Compound	Symmetry	Theory	Bulk modulus B_0 [GPa]	lab value
Ca2 Co3 O8	C2/m, #12	DFT (r2SCAN)	152	-
CaSiO3	C2/c	DFT (r2SCAN)	80	bulk modulus 86 GPa (single crystal, single-crystal X-ray diffraction in a diamond-anvil cell to 9.94 GPa)
Al2 C1 Ti6	P3̄m1, #164	DFT (r2SCAN)	128	-
Cd1 Hf4 N3	P6₃/mmc, #194	DFT (r2SCAN)	189	-
C1 Hf2 Si1	P6₃/mmc, #194	DFT (r2SCAN)	172	-
Au8Ga	Immm	DFT (r2SCAN)	146	-
Hf3P	I-4	DFT (r2SCAN)	143	-
In2 S1 Se1	R3m, #160	r2SCAN+rVV10	30	-
Na1 O6 Sr1 W1 Y1	P2₁, #4	DFT (r2SCAN)	119	-
C5 Ti5 V1	C2/m, #12	DFT (PBEsol)	241	-
In1 Pt2 Tb1	Pnma, #62	DFT (r2SCAN)	121	-
Ca1 Ni2 O4	Cmcm, #63	DFT (r2SCAN)	183	-
Ni1 Si4 Ti4	Pnma, #62	DFT (r2SCAN)	166	-
Au1 Cd3 Sr4	P4/mmm, #123	DFT (r2SCAN)	31	-
Nd1 Ni2 Si1	Cmcm, #63	DFT (r2SCAN)	123	-
Li1 Mg1 Zr1	P4/nmm, #129	DFT (r2SCAN)	36	-
Bi1 Ce1 K1 O6 Sr1	P1̄, #2	DFT (r2SCAN)	116	-
LiTi2Ir3	P4/mmm	DFT (r2SCAN)	205	-
Mg2 S1 Se2 Zn1	Cmc2₁, #36	r2SCAN+rVV10	59	-
Hf3 S6 Sc1	C2/m, #12	r2SCAN+rVV10	80	-
Ag2Au3	P4/m	DFT (r2SCAN)	133	-
Zr2BS	P63/mmc	DFT (r2SCAN)	148	-
Bi2 Sr1 Te4	R3̄m, #166	DFT (r2SCAN)	22	-
As1 Co1 Sc4	Pnma, #62	DFT (r2SCAN)	85	-